First-principles data

r²SCAN gives Sc₅Sb₄Se [Immm] a V/N of 24.5 Å3/atom.
PBEsol gives Ti4Al3 [Cmmm] a V/N of 15.9 Å3/atom.
PBEsol predicts that CdSnWO₆ [P4₂nm] has a V/N of 12.4 Å3/atom.
r2SCAN+rVV10 predicts that molybdenum(IV) telluride (MoTe₂) [P6̄m2] has a V/N of 26.6 Å3/atom. In experiments on MoTe2 (P63/mmc), the volume is 24.96 Å³/atom (diffraction).
PBEsol gives LiO2 [Pbca] a V/N of 9.4 Å3/atom. In experiments on LiO2 (Fm-3m), the volume is 8.59 Å³/atom (diffraction).
HSE06 gives Ga₇N₃Sb₄ [R3] a V/N of 19.5 Å3/atom.
PET-MAD-S 1.6 (machine-learned potential) predicts that Cd₂Hg₂STe₃ [R3m] has a V/N of 32.9 Å3/atom.
r²SCAN predicts that Hg₂Zn₃SeS₂Te₂ [Cm] has a V/N of 26.1 Å3/atom.
r²SCAN gives La2NTe [P4/nmm] a V/N of 26.7 Å3/atom.
HSE06 gives Al5P4As [Cm] a V/N of 21.0 Å3/atom.
r²SCAN gives Cu₄Zn₂Ge₂S₄Te₃Se [P1] a V/N of 21.9 Å3/atom.
r2SCAN+D3(BJ) predicts that CaMgP2Te5Se [P1] has a V/N of 30.5 Å3/atom.
PBEsol predicts that Pd₂Co₃NiSn₈ [P1] has a V/N of 18.3 Å3/atom.
PBEsol gives Sc₇Co₂S₂ [Imm2] a V/N of 17.8 Å3/atom.
PBEsol predicts that RbKS [Pnma] has a V/N of 31.5 Å3/atom.
PBEsol gives Ti₂Nb₂CN₃ [C2/m] a V/N of 10.1 Å3/atom.
PET-MAD-S 1.6 (machine-learned potential) predicts that Pb₃STe₂ [C2/m] has a V/N of 32.3 Å3/atom.
rVV10 gives ReOF₂ [C2/m] a V/N of 14.2 Å3/atom.
SevenNet-0 (machine-learned potential) predicts that Y₃Cu₂Al [P4/mmm] has a V/N of 22.0 Å3/atom.
LDA gives IrCu [Fddd] a V/N of 12.5 Å3/atom.
PET-OMat-S (machine-learned potential) gives Hf2N2Se [P-3m1] a V/N of 15.1 Å3/atom.
MACE-MPA-0 (machine-learned potential) predicts that Rb₂InBiI₆ [R3] has a V/N of 50.8 Å3/atom.
SevenNet-0 (machine-learned potential) predicts that YAuSi [Pnma] has a V/N of 20.2 Å3/atom. Experiment gives YAuSi (P63mc) a volume of 20.03 Å³/atom (diffraction).
r²SCAN predicts that MgTeO₄ [F4̄3m] has a V/N of 26.2 Å3/atom.